{"compound": "Al5InGa2P2As6", "space_group": "Pm", "method": "PBEsol", "volume [A^3/atom]": 22.8}
{"compound": "Ba3SiS", "space_group": "P3m1", "system": "at 2 GPa", "method": "r2SCAN", "volume [A^3/atom]": 35.2}
{"compound": "K2AuAlI6", "space_group": "P4/mmm", "system": "at 4 GPa", "method": "PBE", "volume [A^3/atom]": 34.4}
{"compound": "In2GaAlP4", "space_group": "I-4", "system": "-1% biaxial strain in the (100) plane", "method": "PET-MAD-S 1.6 (machine-learned potential)", "volume [A^3/atom]": 22.7}
{"compound": "Cu2InAlO4", "space_group": "Imm2", "system": "-2% biaxial strain in the (100) plane", "method": "SevenNet-l3i5+D3(BJ) (machine-learned potential)", "volume [A^3/atom]": 11.6}
{"compound": "T2-MgAl2C2", "space_group": "P-3m1", "system": "-2.4% biaxial strain in the (11-20) plane", "method": "LDA", "volume [A^3/atom]": 10.7, "experiment": "unstrained MgAl2C2 (P-3m1): volume 11.49 Å³/atom (298 K, diffraction)"}
{"compound": "delafossite CuTaN2", "method": "MACE-MPA-0 (machine-learned potential)", "volume [A^3/atom]": 12.7, "experiment": "volume 12.38 Å³/atom (293 K, diffraction)"}
{"compound": "In4AlP5", "space_group": "Cm", "system": "-0.75% uniaxial strain along [010]", "method": "PBEsol", "volume [A^3/atom]": 24.2}
{"compound": "trigonal PtBi2", "space_group": "P31m", "method": "PET-MAD-S 1.6 (machine-learned potential)", "volume [A^3/atom]": 26.6, "experiment": "PtBi2 (Pa-3): volume 25.08 Å³/atom (diffraction)"}
{"compound": "NbSSe", "space_group": "R3m", "method": "GFN1-xTB (tight binding)", "volume [A^3/atom]": 16.4}
{"compound": "anatase TiO2", "method": "PBE", "volume [A^3/atom]": 11.7, "experiment": "volume 11.17 Å³/atom (diffraction)"}
{"compound": "2H-WSe2", "space_group": "P63/mmc", "method": "r2SCAN+rVV10", "volume [A^3/atom]": 20.7, "experiment": "volume 20.26 Å³/atom (diffraction)"}
{"compound": "InGa3N4", "space_group": "Pmn21", "method": "SevenNet-l3i5 (machine-learned potential)", "volume [A^3/atom]": 12.7}
{"compound": "InGa2BP4", "space_group": "P3m1", "method": "PET-OMat-S (machine-learned potential)", "volume [A^3/atom]": 19.8}
{"compound": "RuPb2", "space_group": "P42/mnm", "method": "SevenNet-l3i5 (machine-learned potential)", "volume [A^3/atom]": 26.3}
{"compound": "GaS", "space_group": "P-6m2", "system": "+1.5% biaxial strain in the (0001) plane", "method": "CHGNet 0.3.0+D3(BJ) (machine-learned potential)", "volume [A^3/atom]": 21.1, "experiment": "unstrained GaS (P63/mmc): volume 21.57 Å³/atom (diffraction)"}